Calculated properties

We ran r2SCAN on orthorhombic HfNb₂P (space group Cmcm, #63) (5 GPa) and found that its average volume per atom is 16.9 Å³ per atom.
We ran PET-MAD-S 1.6 (machine-learned potential) on tetragonal W₅Nb (space group P4/mmm, #123) and found that its average volume per atom is 16.3 Å³ per atom.
We ran r2SCAN on monoclinic MgZnPbSnTe₄ (space group P2/m, #10) and found that its average volume per atom is 29.2 Å³ per atom.
We ran PBEsol on hexagonal BaNiS₃ (space group P6₃/mmc, #194) and found that its average volume per atom is 20.5 Å³ per atom.
When Sr2CuO3 (space group Immm) is calculated with BEEF-vdW, the average volume per atom is 15.2 Å³ per atom. As measured, Sr2CuO3 (Immm) has a volume of 14.54 Å³/atom (diffraction).
We ran PBEsol on orthorhombic ordered CdS₀.₂₅Se₀.₂₅Te₀.₅ (space group Amm2, #38) and found that its average volume per atom is 30.2 Å³ per atom.
When orthorhombic MgSc₂SnN₄ (space group Pmm2, #25) is calculated with WC, the average volume per atom is 13.4 Å³ per atom.
When triclinic ordered AgZnAl₀.₅Ga₀.₅Se₃ (space group P1, #1) (uniaxial strain ε = -4.5% along [010]) is calculated with r2SCAN, the average volume per atom is 23.7 Å³ per atom.
We ran r2SCAN-L on trigonal Sn₄Pb (space group P3̄m1, #164) and found that its average volume per atom is 28.5 Å³ per atom.
We ran Stillinger-Weber (force field) on rhombohedral ordered Cd₀.₆Hg₀.₄S₀.₂Se₀.₈ (space group R3m, #160) (uniaxial strain ε = -1% along [0001]) and found that its average volume per atom is 27.1 Å³ per atom.
We ran PET-OMat-S (machine-learned potential) on tetragonal Sc₄Si₂N (space group I4/mmm, #139) and found that its average volume per atom is 18.2 Å³ per atom.
We ran TM on cubic SrSnS₃ (space group Pm3̄m, #221) and found that its average volume per atom is 24.7 Å³ per atom.
When trigonal magnesium metavanadate (space group P3̄1m, #162) is calculated with SevenNet-l3i5 (machine-learned potential), the average volume per atom is 10.7 Å³ per atom. When MgV2O6 (C2/m) is measured, the volume is 11.28 Å³/atom (diffraction).
When rhombohedral In₂GaBN₄ (space group R3m, #160) is calculated with PET-OMAD-S (machine-learned potential), the average volume per atom is 12.1 Å³ per atom.
When trigonal ordered Hf₀.₈Ti₀.₂Se₁.₆Te₀.₄ (space group P3m1, #156) is calculated with r2SCAN+rVV10, the average volume per atom is 25.7 Å³ per atom.
When tetragonal TaMo₈ (space group I4/mmm, #139) is calculated with SevenNet-0 (machine-learned potential), the average volume per atom is 16.2 Å³ per atom.
We ran r2SCAN on orthorhombic PNO (space group I2₁2₁2₁, #24) and found that its average volume per atom is 12.4 Å³ per atom.
When tetragonal Nb₂Se (space group P4/nmm, #129) (+1% (001) biaxial strain) is calculated with GFN1-xTB (tight binding) (remark: doubtful: it relaxed to a cell whose proportions differ from the given one's by over 8%), the average volume per atom is 17.6 Å³ per atom. In experiments on unstrained Nb2Se (C2/m), the volume is 18.51 Å³/atom (diffraction).
When tetragonal ordered RbTa₀.₂₅Nb₀.₇₅N₂ (space group P4̄, #81) is calculated with PBEsol, the average volume per atom is 19.2 Å³ per atom.
When trigonal InTe₂ (space group P3̄m1, #164) (-1% (101̄0) biaxial strain) is calculated with MACE-MPA-0 (machine-learned potential) (remark: doubtful: this method may have relaxed the cell to another structure than the given one), the average volume per atom is 31.5 Å³ per atom.
We ran r2SCAN on orthorhombic Ni₂Fe₃Co₂ (space group Imm2, #44) (remark: doubtful: it relaxed to a cell whose proportions differ from the given one's by over 8%) and found that its average volume per atom is 11.3 Å³ per atom.
We ran r2SCAN+D3(BJ) on monoclinic PdGeSe₄ (space group P2/m, #10) (+3% (100) biaxial strain) and found that its average volume per atom is 22.9 Å³ per atom.
When orthorhombic Rb₂SiSb₂ (space group Ibam, #72) (-0.5% (010) biaxial strain) is calculated with HSE06, the average volume per atom is 39.3 Å³ per atom.
When CaAuAs (space group P-62m) is calculated with r2SCAN, the average volume per atom is 21.1 Å³ per atom.
When cubic perovskite barium bismuthate (3 GPa) is calculated with MACE-MPA-0 (machine-learned potential), the average volume per atom is 16.9 Å³ per atom. In experiments on BaBiO3 (C2/m) at ambient pressure, the volume is 16.51 Å³/atom (diffraction).
We ran r2SCAN+D3(BJ) on orthorhombic copper gallium diselenide (space group Ibam, #72) and found that its average volume per atom is 21.6 Å³ per atom. Experimentally, CuGaSe2 (I-42d) has a volume of 21.76 Å³/atom (293 K, diffraction).
We ran PBEsol on mitrofanovite Pt₃Te₄ (0.5 GPa) and found that its average volume per atom is 23.0 Å³ per atom. Experimentally, Pt3Te4 (R-3m) at ambient pressure has a volume of 23.21 Å³/atom (diffraction).
We ran optPBE-vdW on rhombohedral TlAgMnSnI₆ (space group R3, #146) and found that its average volume per atom is 38.6 Å³ per atom.
When hexagonal Ta₂Sn (space group P6₃/mmc, #194) is calculated with SevenNet-0 (machine-learned potential), the average volume per atom is 19.3 Å³ per atom.
We ran EAM (force field) on TaCo2Al5 (space group I4/mmm) (at 6 GPa) (remark: doubtful: it relaxed to a cell whose proportions differ from the given one's by over 8%) and found that its average volume per atom is 14.5 Å³ per atom.
We ran SevenNet-l3i5 (machine-learned potential) on cubic MoMnIrGe (space group F4̄3m, #216) (uniaxial strain ε = +1% along [001]) and found that its average volume per atom is 14.1 Å³ per atom.
When orthorhombic Cs₃NbO₄ (space group Imm2, #44) is calculated with PBEsol, the average volume per atom is 25.5 Å³ per atom.